Computed values

Within optPBE-vdW, monoclinic K2SnBr4 [#12] (remark: doubtful: it relaxed to a cell whose proportions differ from the given one's by over 8%) is found to have a bulk modulus of 16 GPa.
tetragonal Ni2Co3 [#139] was studied in hybrid DFT (HSE06), where its theoretical band gap equals 0.0 eV.
Within MACE-MPA-0 (machine-learned potential), cubic KPd2H [#227] is found to have an energy of formation of -0.2 eV per atom.
tetragonal PbGe3 [#115] was studied in WC, where its energy of formation equals 0.2 eV per atom.
Cu2In4SbPTe4 [C222] was studied in DFT-PBEsol, where its shear modulus (Hill average) equals 21.98 GPa, its Young's modulus (Hill average) equals 57.72 GPa, its Poisson's ratio (Hill average) equals 0.313, its longitudinal speed of sound in a polycrystal equals 3.720 km/s, its transverse speed of sound in a polycrystal equals 1.941 km/s and its elastic Debye temperature equals 208.9 K.
orthorhombic PtSiS [#29] was studied in OFR2, where its volume equals 16 Å³ per atom.
tetragonal YZn2Ge [#123] was studied in DFT (r2SCAN), where its volume equals 19 Å³ per atom.
hexagonal LaCu2Ga3 [#191] was studied in optB86b-vdW, where its volume equals 17 Å³ per atom.
TiMoPtAl [Pmmm] was studied in EAM (force field) (remark: doubtful: it relaxed to a cell whose proportions differ from the given one's by over 8%), where its shear modulus (Hill average) equals 42.72 GPa, its Young's modulus (Hill average) equals 116.7 GPa, its Poisson's ratio (Hill average) equals 0.366, its longitudinal speed of sound in a polycrystal equals 4.645 km/s, its transverse speed of sound in a polycrystal equals 2.136 km/s and its elastic Debye temperature equals 283.1 K.
Within DFT (r2SCAN), orthorhombic CuGaSeTe [#24] ((100) in-plane biaxial strain of +0.8%) is found to have a lattice constant a of 5.767 Å, a lattice constant b of 5.891 Å, a lattice constant c of 11.63 Å, a density of 5.711 g/cm³, a mean distance to the nearest neighbour of 2.481 Å and a shortest distance from Ga to its first shell of neighbours of 2.476 Å.
La2MgCd [P4/mmm] was studied in r²SCAN+D4, where its volume equals 30 Å³ per atom.
trigonal La2CF2 [#164] was studied in hybrid DFT (HSE06), where its theoretical band gap equals 1.6 eV.
Within MACE-MPA-0+D3(BJ) (machine-learned potential), rhombohedral Lu2YBiO6 [#146] is found to have an elastic constant C44 of 65.17 GPa, a Poisson's ratio (Hill average) of 0.309, a longitudinal speed of sound in a polycrystal of 5.088 km/s, a transverse speed of sound in a polycrystal of 2.675 km/s and an elastic Debye temperature of 365.9 K.
Within BEEF-vdW, magnesium aluminium oxide spinel is found to have a volume of 10 Å³ per atom. In the lab, it shows a volume of 9.45 Å³/atom (diffraction).
Within DFT (r2SCAN), Sn2GeSi [Pmm2] (+1.5% biaxial strain in the (001) plane, other dimensions held) is found to have a density of states within about 0.2 eV of the Fermi level of 0.041 states/eV per atom, an energy relative to the unstrained cell of 4.978 meV/atom and a mean in-plane stress, positive in tension of 1.843 GPa.
Within PET-OMAD-S (machine-learned potential), rhombohedral RbTlO2 [#166] is found to have a volume of 17 Å³ per atom.
Within DFT-PBEsol, Zn5Hg3S8 [P3m1] is found to have a mean electron mass of 0.09 electron masses.
Heusler YPd2In was studied in PBEsol+DMFT, where its largest lasting moment of a d shell in the paramagnet equals 0.017 μB, its largest instantaneous moment of a d shell equals 0.717 μB and its mass enhancement of the quasiparticles equals 1.010.
Within DFT (LDA), tetragonal VCu2Zn [#123] (remark: doubtful: it includes the strain energy of another functional's geometry) is found to have an energy of formation of 0.0 eV per atom.
Within PET-OMAD-S (machine-learned potential), K3InCl6 [R-3] is found to have an elastic constant C44 of 5.70 GPa, a Poisson's ratio (Hill average) of 0.343, a longitudinal speed of sound in a polycrystal of 3.129 km/s, a transverse speed of sound in a polycrystal of 1.530 km/s and an elastic Debye temperature of 163.9 K.
Mg2GeO4 [Imma] was studied in hybrid DFT (HSE06), where its theoretical band gap equals 4.9 eV. When Mg2GeO4 (spinel, Fd-3m) is measured, the optical gap is 5.1 eV (film, spectroscopic ellipsometry).
CaZn2In [P4/mmm] was studied in hybrid DFT (HSE06) (remark: doubtful), where its mean Fermi velocity equals 9.598 10⁵ m/s.
trigonal InSiS3 [#162] ((0001) in-plane biaxial strain of -0.5%) was studied in vdW-DF3-opt2, where its energy relative to the unstrained cell equals 0.584 meV/atom and its mean in-plane stress, positive in tension equals -0.762 GPa.
Within DFT-PBEsol, tetragonal V2Tl [#139] is found to have a bulk modulus of 145 GPa.
monoclinic Li2Ba2ZrSe4S [#8] was studied in DFT-PBEsol, where its energy of formation equals -1.7 eV per atom.
Within DFT-PBEsol, Pb4GeCSn2 [R3m] is found to have a bulk modulus of 37 GPa.
Within DFT-PBEsol, LiNbIrIn [F-43m] is found to have an energy of formation of -0.4 eV per atom.
Within DFT (r2SCAN), monoclinic MgMnSe2 [#8] (remark: not the ground state) is found to have a net moment of 1.2 μB per atom.
tetragonal Cu4SO3 [#121] was studied in MACE-MPA-0 (machine-learned potential), where its energy of formation equals -0.5 eV per atom.
Within WC, trigonal germanium ditelluride [#164] is found to have a volume of 27 Å³ per atom.
Within PET-OMat-S (machine-learned potential), tetragonal LuNa2GaS4 [#82] is found to have a shear modulus (Hill average) of 8.17 GPa, a Young's modulus (Hill average) of 22.45 GPa, an elastic constant C11 of 53.75 GPa, an elastic constant C12 of 25.79 GPa, an elastic constant C13 of 28.91 GPa and an elastic constant C33 of 26.47 GPa.
tetragonal Ba3Sc2Cu2O5Te2 [#139] was studied in BEEF-vdW, where its volume equals 19 Å³ per atom.